Computed values

With PBEsol, we obtain for GaLiMo₂O₈ (P1̄, No. 2) (-2.4% biaxial strain in the (010) plane) (remark: doubtful: two programs disagree under PBEsol) an orientationally averaged effective hole mass (harmonic average) of 5.133 m0. Calculations on Si₄Ta₃Zr (Pm, No. 6) with PET-OMAD-S (machine-learned potential) (remark: without LO-TO splitting) yield a top zone-centre optical mode of 430 cm-1. With LDA, we obtain for Cd2HgF6 (C2/m) a conduction-band effective mass of 0.34 m0. With rSCAN, we obtain for CsRbSnCl6 (F-43m) a calculated minimum direct energy gap of 3.062 eV. With vdW-DF-cx, we obtain for AgCu2Au (P3m1) (on the lattice of AgCu2In) (remark: doubtful) a DOS within ~0.2 eV of E_F of 0.294 states/eV per atom. Calculations on MgSnN2 (P3m1) with PBEsol (remark: without LO-TO splitting) yield a top zone-centre optical mode of 658 cm-1. Calculations on cubic CTi (at 3 GPa) with PBEsol yield a calculated band gap E_g of 0.00 eV. Calculations on S₃SeSnZr (P3m1, No. 156) (+0.75% biaxial strain in the (0001) plane) with r2SCAN+D3(BJ) yield a conduction-band effective mass of 0.59 m0. Calculations on RuCoNi (Cm) with SevenNet-0 (machine-learned potential) yield a modulus of rigidity (Hill average) of 59.73 GPa, a Young's modulus E in the Hill approximation of 164.7 GPa, a ν_VRH of 0.379, a longitudinal wave velocity of the polycrystalline aggregate of 5.505 km/s, a polycrystalline transverse sound velocity of 2.429 km/s and a Debye temperature Θ_D from the average sound velocity of 356.9 K. With PBE+D3, we obtain for AuIn (P4/mmm, No. 123) (remark: doubtful) a mean carrier speed at the Fermi energy of 9.580 10⁵ m/s. Calculations on S₂Sn (I4̄2d, No. 122) with LDA (remark: without LO-TO splitting) yield a top zone-centre optical mode of 346 cm-1. Experiment gives S2Sn (P-3m1) a highest zone-centre phonon of 339 cm⁻¹ (single crystal, room-temperature far-infrared reflectivity). With PBE, we obtain for HfZrO4 (P21/m) (-1.5% biaxial strain in the (010) plane) a volume per atom of 11.2 Å^3/atom. Calculations on C₂HfTa (Pm, No. 6) with PET-MAD-S 1.6 (machine-learned potential) yield an incompressibility of 237 GPa. With PBEsol, we obtain for Co₂Fe₃Mn (P3̄m1, No. 164) a magnetization M of 2.07 μB/atom. Calculations on TlSe-type InTe₂Tl (+1% biaxial strain in the (110) plane) with LDA yield a volume per atom of 30.5 Å^3/atom. Experiment gives unstrained InTe2Tl (I4/mcm) a volume of 32.28 Å³/atom (diffraction). Calculations on Mg2Pb (Fm-3m) with PBEsol (remark: doubtful) yield a DOS within ~0.2 eV of E_F of 0.108 states/eV per atom. With LDA, we obtain for AsGaIn₂P₂ (P3m1, No. 156) a volume per atom of 24.2 Å^3/atom. Calculations on MoSe₂Te₂W (Cm, No. 8) with LDA yield a conduction-band effective mass of 0.52 m0. Calculations on Au₂SnTe₄Zn (I4̄2m, No. 121) with MACE-MPA-0 (machine-learned potential) yield a volume per atom of 32.8 Å^3/atom. Calculations on N₅Sc₃Y₂ (I4/mmm, No. 139) with PBEsol yield a volume per atom of 12.5 Å^3/atom. Calculations on Ag₃Au₃Sn₂ (Amm2, No. 38) (-3.6% biaxial strain in the (001) plane) with LDA (remark: doubtful) yield a total energy per atom referenced to zero strain of 14.70 meV/atom. With PW91, we obtain for BW₂ (I4/mcm, No. 140) (-1% biaxial strain in the (001) plane) a DOS within ~0.2 eV of E_F of 0.555 states/eV per atom. With PBE0@PBE, we obtain for CdTe₂Zn (P4̄m2, No. 115) (-1.2% biaxial strain in the (110) plane) a calculated band gap E_g of 2.40 eV. Calculations on GeO₈SiZr₂ (I4̄m2, No. 119) with PBE yield a calculated band gap E_g of 4.58 eV.